{"compound": "ZrP2O6H2", "space_group": "P-3m1", "system": "-1.6% biaxial strain in the (0001) plane", "method": "r²SCAN+D3(BJ)", "volume [Å³ per atom]": 12.3, "experiment": "unstrained ZrP2O6H2 (P-3m1): volume 12.89 Å³/atom (diffraction)"}
{"compound": "V5Al4", "space_group": "I4/mmm", "method": "DFT (PBEsol)", "volume [Å³ per atom]": 14.0}
{"compound": "ordered ScSi0.25Ge0.75", "space_group": "Cm", "system": "ordered Imm2 structure", "method": "DFT (PBEsol)", "volume [Å³ per atom]": 18.4}
{"compound": "Cu2SiSe4", "space_group": "I-42m", "system": "ε_biax = +2.4% in the (110) plane", "method": "DFT (PBEsol)", "volume [Å³ per atom]": 21.6}
{"compound": "Rb2NaCoH6", "space_group": "P-3m1", "method": "rMS-RPBEl", "volume [Å³ per atom]": 18.2}
{"compound": "Pd5Li2Sb", "space_group": "I4/mmm", "method": "r2SCAN meta-GGA", "volume [Å³ per atom]": 14.6}
{"compound": "Fe4CoGa5", "space_group": "P4/mmm", "method": "SevenNet-l3i5 (machine-learned potential)", "volume [Å³ per atom]": 12.3}
{"compound": "Pb3CdSe4", "space_group": "I4/mmm", "method": "r2SCAN meta-GGA", "volume [Å³ per atom]": 28.0}
{"compound": "A15 Nb3Sn", "space_group": "Pm-3n", "system": "ε_biax = -2% in the (110) plane", "method": "r2SCAN meta-GGA", "volume [Å³ per atom]": 18.4, "experiment": "unstrained Nb3Sn (Pm-3n): volume 18.33 Å³/atom (diffraction)"}
{"compound": "MgGa6Al", "space_group": "P4/mmm", "system": "at 2.5 GPa", "method": "r2SCAN meta-GGA", "volume [Å³ per atom]": 16.8}
{"compound": "Zn4SeTe2S", "space_group": "Cm", "system": "uniaxial [001] strain of -0.8%", "method": "MACE-MPA-0 (machine-learned potential)", "volume [Å³ per atom]": 25.7}
{"compound": "Ba4AsTe2Br", "space_group": "I4/mmm", "method": "HSE06 hybrid DFT", "volume [Å³ per atom]": 41.5}